With r2SCAN0, we obtain for rorisite (CaFCl) [P4/nmm] a computed band gap of 8.4 eV.
With mBJ, we obtain for normal spinel Mg2O4Ti [Fd-3m, no. 227] (remark: doubtful) an electron effective mass m* of 4.34 mₑ.
Calculations on AlAs2B [P-4m2, no. 115] (at p = 6 GPa) with HSE06@PBE yield a computed band gap of 1.2 eV.
With RPBE+SOC, we obtain for Al3Zr [Pm-3m, no. 221] (lattice fixed to that of ZrIr3) an electronic density of states near the Fermi level (within about 0.2 eV) of 0.409 states/eV per atom and an avg. Fermi velocity vF of 7.514 10⁵ m/s.
Calculations on AlB2-type B2V with LDA (VWN) yield an electronic density of states near the Fermi level (within about 0.4 eV) of 0.391 states/eV per atom.
Calculations on Sb4C3 [R-3m] with DFT (PBEsol) yield a V/N of 18 Å³/atom.
With hybrid DFT (HSE06), we obtain for elpasolite Cs2F6NaY [Fm-3m, no. 225] a computed band gap of 9.4 eV.
Calculations on AgAlSi [P4/nmm, no. 129] with DFT (PBEsol) yield a density of 5.384 g/cm3, an average nearest-neighbor distance of 2.511 angstrom, a lattice parameter a of 3.890 angstrom, a c-axis length of 6.640 angstrom and a ⟨dNN⟩ (Ag site, 13-fold coordination) of 3.035 angstrom.
Calculations on cubic Cl2Sr (under uniaxial strain of -4.5% in the [111] direction) with DFT (PBEsol) (remark: without LO-TO splitting) yield a highest-frequency Γ mode without LO–TO splitting of 188 1/cm.
Calculations on ordered Ga0.5Al0.5P [P-4m2, no. 115] (-2% (001) biaxial strain) with DFT (PBEsol) yield an aggregate shear-wave velocity VS of 3.844 km/s and a ΘD (elastic) of 471.1 K.
With GFN1-xTB (tight binding), we obtain for cubic AsGa a V/N of 24 Å³/atom. Measurements on it find a volume of 22.59 Å³/atom (diffraction).
With PET-OMAD-S (machine-learned potential), we obtain for hexagonal B2Re (under uniaxial strain of -0.5% in the [0001] direction) a V/N of 9 Å³/atom. When unstrained B2Re (P63/mmc) is measured, the volume is 9.08 Å³/atom (diffraction).
Calculations on CdZnS2 [P-4m2] (+2.4% biaxial strain in the (001) plane, other dimensions held) with HSE06@PBE yield a computed smallest direct gap of 2.381 eV.
With PBEsol+D3(BJ), we obtain for Ag2HgI4 [P-42m, no. 111] a computed smallest direct gap of 1.076 eV. Measurements on Ag2HgI4 (I-4) find a band gap of 2.45 eV (nanostructure, diffuse reflectance).
Calculations on LiPN2 [I-42d] with HSE06@PBE yield a computed smallest direct gap of 5.949 eV.
Calculations on CNZr2 [P4/mmm, no. 123] ((1+1) SL) with DFT (r2SCAN) yield a c-axis resistivity–mean free path product of 10.86 10⁻¹⁶ Ω m².
With DFT (r2SCAN), we obtain for RuTi [Pm-3m, no. 221] (lattice fixed to that of RuAl) a ΘD (elastic) of 558.6 K.
With DFT (PBEsol), we obtain for AlAs2Ga2Sb [I-4m2, no. 119] (remark: doubtful: the gap is so narrow that the bands may be inverted) an electron effective mass m* of 0.03 mₑ.
Calculations on Al2AsInP2 [I-4m2, no. 119] with DFT (LDA) yield a hole effective mass mh* harmonically averaged over directions of 0.247 mₑ, a polycrystalline shear modulus in the Voigt-Reuss-Hill approximation of 40.73 GPa, a VRH Young's modulus of 104.2 GPa, an elastic tensor component C11 of 142.1 GPa and an elastic tensor component C12 of 34.40 GPa.
Calculations on fcc La with DFT (PBEsol) (remark: doubtful) yield a Poisson's ratio from the Hill-averaged bulk and shear moduli of 0.231, an aggregate shear-wave velocity VS of 1.604 km/s and a ΘD (elastic) of 163.2 K. In the lab, it shows a Poisson's ratio of 0.28 (fcc, polycrystal, derived from measured elastic moduli) and a Debye temperature of 142 K (β, low temperature limit). In the lab, La (α, P63/mmc) shows a transverse speed of sound of 1540 m/s.
Calculations on BiKSn [P63mc, no. 186] with DFT (LDA) yield a polycrystalline shear modulus in the Voigt-Reuss-Hill approximation of 13.57 GPa, a VRH Young's modulus of 34.31 GPa, an elastic tensor component C11 of 47.28 GPa, an elastic tensor component C12 of 19.39 GPa, an elastic tensor component C13 of 15.38 GPa and an elastic tensor component C33 of 30.24 GPa.
With GW (G₀W₀@PBEsol), we obtain for SrMg2N2 [P-3m1] a computed smallest direct gap of 2.812 eV.
Calculations on rocksalt CaO (under uniaxial strain of +1.6% in the [111] direction) with DFT (PBEsol) yield a hole effective mass mh* harmonically averaged over directions of 0.824 mₑ, an elastic strain energy of 1.921 meV per atom and a uniaxial stress (+ tensile, − compressive) of 3.071 GPa.
Calculations on Mg3Sb2 [P-3m1] (-2% uniaxial strain along [11-20]) with DFT (PBEsol) (remark: without LO-TO splitting) yield a highest-frequency Γ mode without LO–TO splitting of 248 1/cm.
With DFT (r2SCAN), we obtain for CsCl-type GaRu an electronic density of states near the Fermi level (within about 0.2 eV) of 0.855 states/eV per atom and an avg. Fermi velocity vF of 4.966 10⁵ m/s.
With DFT (PBEsol), we obtain for NaI [Fm-3m] a Poisson's ratio from the Hill-averaged bulk and shear moduli of 0.273, a longitudinal wave speed cL in a polycrystal of 2.781 km/s, an aggregate shear-wave velocity VS of 1.553 km/s and a ΘD (elastic) of 160.6 K. In experiments on it, the Poisson's ratio is 0.28 (single crystal, 300 K, isotropic average of handbook single-crystal elastic constants), the longitudinal speed of sound is 2.72 km/s (298 K), the transverse speed of sound is 1.518 km/s (NaCl structure, polycrystal, derived from elastic constants and density, VRH average) and the Debye temperature is 164 K (calorimetric, near 0 K, from T^3 law).
Calculations on CaGaHSi [P3m1, no. 156] (-3% (0001) biaxial strain) with DFT (PBEsol) yield an elastic tensor component C33 of 78.79 GPa, an elastic tensor component C44 of 44.49 GPa, an elastic strain energy of 19.84 meV per atom, a Poisson's ratio from the Hill-averaged bulk and shear moduli of 0.223, a longitudinal wave speed cL in a polycrystal of 6.132 km/s and an aggregate shear-wave velocity VS of 3.662 km/s.
With DFT (PBE), we obtain for Al2As3In [I-4m2, no. 119] a computed smallest direct gap of 0.805 eV.
With DFT (r2SCAN), we obtain for Ba [Im-3m, no. 229] an electronic density of states near the Fermi level (within about 0.4 eV) of 1.420 states/eV per atom, a directionally averaged bare plasma frequency of 2.896 eV and a product of resistivity and electron mean free path, averaged over directions of 25.54 10⁻¹⁶ Ω m².
Calculations on CTi [Fm-3m, no. 225] (lattice fixed to that of ZrC) with DFT (PBEsol) yield a K0 of 77 GPa. In experiments on unstrained CTi (cubic, Fm-3m), the bulk modulus is 242 GPa (polycrystal, 293 K).
Calculations on α-GeTe [R3m] (at 1 GPa) with DFT (PBEsol) yield an elastic tensor component C33 of 65.77 GPa, an elastic tensor component C44 of 48.72 GPa, a Poisson's ratio from the Hill-averaged bulk and shear moduli of 0.202, a longitudinal wave speed cL in a polycrystal of 3.913 km/s, an aggregate shear-wave velocity VS of 2.390 km/s and a ΘD (elastic) of 266.6 K. As measured, GeTe (R3m) at ambient pressure has a longitudinal speed of sound of 2.98 km/s (polycrystal, 300 K, resonant ultrasound). As measured, GeTe (rhombohedral, R3m) at ambient pressure has a Poisson's ratio of 0.25 (ceramic, 300 K, derived from ultrasonic sound velocities), a transverse speed of sound of 1.959 km/s (ceramic, 300 K, ultrasonic flaw detector) and a Debye temperature of 215.3 K (ceramic, 300 K, from elastic constants, derived from ultrasonic sound velocities).
With PET-OMAD-S (machine-learned potential), we obtain for PdS [P42/mmc, no. 131] a V/N of 18 Å³/atom. Measurements on PdS (P42/m) find a volume of 17.07 Å³/atom (diffraction).